FeNi9Cu2 (space group P4/mmm) (+2.4% uniaxial strain along [001]) was studied in WC, where its DOS within ~0.4 eV of E_F equals 1.202 states/eV per atom, its spin polarization near E_F equals -49.59 % and its maximum atom-resolved spin moment equals 2.775 μ_B.
Within r²SCAN, Cs2ScBr5 (space group P4/mmm, No. 123) (on the lattice of Cs2ScCl5) is found to have a compression modulus of 24 GPa.
Within PET-OMat-S (machine-learned potential), anti-CdCl2-type Cs2O (space group R-3m) (+3% biaxial strain in the (0001) plane) (remark: without LO-TO splitting) is found to have a highest phonon wavenumber at q = 0 (without LO–TO splitting) of 243 cm-1.
CaCuFeGe2 (space group I-4m2, No. 119) was studied in HSE (remark: not the ground state), where its theoretical E_g equals 0.00 eV.
Sr3MgFe2O9 (space group P-3m1) (-4.5% biaxial strain in the (0001) plane) was studied in r²SCAN (remark: doubtful), where its direction-averaged hole mass m_h (harmonic mean) equals 1.199 m₀.
Li2HgSiSe4 (space group I-42m, No. 121) was studied in r²SCAN, where its ρ_calc equals 4.829 g/cm^3, its average nearest-neighbor distance equals 2.394 Å, its unit-cell parameter a equals 5.771 Å, its c equals 11.53 Å and its mean distance between the lithium site and the 4 closest atoms equals 2.522 Å.
Within EAM (force field), L21 TaCo2Al (-0.5% biaxial strain in the (001) plane) is found to have a V/N of 13.7 A^3/atom.
Within GGA-PBEsol, CsK2MnSe4 (space group I-42m, No. 121) is found to have a magnetic moment of 0.25 μB/atom.
In the lab, unstrained NbS (P-6m2) shows a volume of 15.55 Å³/atom (diffraction). niobium monosulfide (NbS) (space group P-6m2, No. 187) (+2.25% biaxial strain in the (0001) plane) was studied in r²SCAN, where its V/N equals 16.1 A^3/atom.
AlGaTeSSe (space group Pc, No. 7) (+3.38% shear strain between [100] and [010]) was studied in B1WC, where its theoretical smallest direct gap equals 2.787 eV.
MnNiZn2 (space group I4/mmm, No. 139) (at 3 GPa) was studied in r²SCAN, where its single-crystal elastic constant C12 equals 122.2 GPa, its single-crystal elastic constant C13 equals 125.9 GPa, its single-crystal elastic constant C33 equals 142.2 GPa, its single-crystal elastic constant C44 equals 110.3 GPa, its maximum atom-resolved spin moment equals 3.723 μ_B and its Poisson's ratio (Voigt–Reuss–Hill average) equals 0.330.
WMoIrCu (space group Pmm2, No. 25) (+2% uniaxial strain along [010], other dimensions held) was studied in r²SCAN, where its DOS within ~0.2 eV of E_F equals 0.650 states/eV per atom, its Fermi velocity averaged over the Fermi surface equals 4.216 10⁵ m/s, its energy difference ΔE with respect to the unstrained lattice equals 9.048 meV/atom and its uniaxial stress (tension positive) equals 9.965 GPa.